Computed values

Calculations on monoclinic GeSi2O6 [C2, No. 5] (+3% shear strain between [010] and [100]) with HSE06@PBE yield a calculated VBM–CBM gap of 6.7 eV. With LDA+SOC, we obtain for zincblende cadmium sulfide a me* of 0.10 m0. Experiment gives CdS (phase not stated) an electron mass of 0.21 m_e (weighted average over directions). Calculations on CuPt-ordered Ga2PAs [R3m] with GFN1-xTB (tight binding) (remark: without LO-TO splitting) yield a highest-frequency Γ mode without LO–TO splitting of 303 1/cm. Calculations on monoclinic ordered CdS0.5Se0.5 [Cm, No. 8] (Cm order with 50% unlike pairs) with Stillinger-Weber (force field) yield a mean atomic volume of 26 Å³/atom. With PBEsol, we obtain for Sc3YGaN5 [Cm] a me* of 0.27 m0. With LDA, we obtain for cubic Ru3Pt [Pm-3m, No. 221] (on the lattice of Fe3Pt) an electronic density of states near the Fermi level (within about 0.2 eV) of 0.689 states/eV per atom and a mean carrier speed at the Fermi energy of 8.454 10⁵ m/s. With PBEsol, we obtain for trigonal ordered Ga0.5Al0.5N [P3m1, No. 156] (P3m1 order with 50% unlike pairs) a relative energy vs. the P3m1 ordering with 33% heteroatomic pairs of 0.978 meV atom⁻¹. With PBEsol, we obtain for monoclinic Ga2InN3 [C2/m, No. 12] a ⟨d⟩ from the Ga site to its 6 NNs of 2.173 Å. Calculations on orthorhombic Ir3CoO6 [Cmmm, No. 65] with r2SCAN yield a calculated gap between occupied and unoccupied bands at the sampled k-points (may overestimate the band gap, reported as 0 below 0.1 eV) of 0.00 eV. With r2SCAN, we obtain for hexagonal Mo2CrN3 [P-6m2, No. 187] a mean atomic volume of 9 Å³/atom. With PBE, we obtain for orthorhombic BaPbPI [Pmm2, No. 25] a mean atomic volume of 49 Å³/atom. Calculations on alpha-cristobalite SiO2 [P41212] with r2SCAN yield a mean atomic volume of 14 Å³/atom. Experiment gives it a volume of 14.11 Å³/atom (10 K, diffraction). With PET-OMat-S (machine-learned potential), we obtain for Fe2Pt2SnSb [R3m] a mean atomic volume of 20 Å³/atom. Calculations on hexagonal ZrSiC2 [P63mc, No. 186] with HSE06 yield a calculated VBM–CBM gap of 1.3 eV. With PBE, we obtain for trigonal ZrMoCN [P3m1, No. 156] (+2.25% shear strain between [11-20] and [1-100]) an electronic density of states near the Fermi level (within about 0.2 eV) of 0.736 states/eV per atom, a mean carrier speed at the Fermi energy of 3.051 10⁵ m/s, a ΔE vs. the undeformed cell of 2.662 meV atom⁻¹ and a shearing stress of 3.264 GPa. Calculations on orthorhombic TaTi7Si8 [Pmmm, No. 47] with vdW-DF2 yield an electronic density of states near the Fermi level (within about 0.4 eV) of 0.666 states/eV per atom. With LDA, we obtain for Re2Cr [P-3m1] an electronic density of states near the Fermi level (within about 0.2 eV) of 1.058 states/eV per atom. With PBEsol, we obtain for MgO [Fm-3m] an E_f of -2.8 eV atom⁻¹. In experiments on it, the formation enthalpy is -601.7 kJ/mol (298 K, coarse-crystalline). Calculations on orthorhombic TiSi2O6 [C222, No. 21] (+1.5% shear strain between [001] and [100]) with PBE yield a ΔE vs. the undeformed cell of 0.198 meV atom⁻¹ and a shearing stress of 0.280 GPa. With MACE-MPA-0 (machine-learned potential), we obtain for cubic NaI (sodium iodide) [Fm-3m, No. 225] (+1.2% biaxial strain in the (001) plane) a mean atomic volume of 35 Å³/atom. When unstrained NaI (Fm-3m) is measured, the volume is 33.90 Å³/atom (diffraction). With PBEsol+D3(BJ), we obtain for a sheet of GaS (+4.8% biaxial strain in its plane) a CBM depth below vacuum of 4.3 eV. With r2SCAN, we obtain for delafossite CuTaN2 [R-3m] (-2.4% biaxial strain in the (0001) plane) an a-axis lattice constant of 3.067 Å, a length of lattice vector c of 17.64 Å, a density ρ of 9.444 g/cc, a ⟨dNN⟩ of 1.909 Å, a smallest first-neighbour distance of nitrogen of 1.852 Å and a longest N–X distance (X = first-shell neighbor) of 1.852 Å. Measurements on unstrained CuTaN2 (R-3m) find a = 3.136, c = 17.438 Å (powder). Calculations on tetragonal ordered In0.5Al0.5MnSn [P4mm, No. 99] (no spin) with LDA yield an electronic density of states near the Fermi level (within about 0.4 eV) of 1.160 states/eV per atom and an energy relative to the FM-initialized state of 355.7 meV per Mn atom. With PBE0@PBE, we obtain for monoclinic ordered In1.5Al0.5BN3 [Cm, No. 8] (at 5 GPa) a calculated minimum direct band gap of 2.472 eV.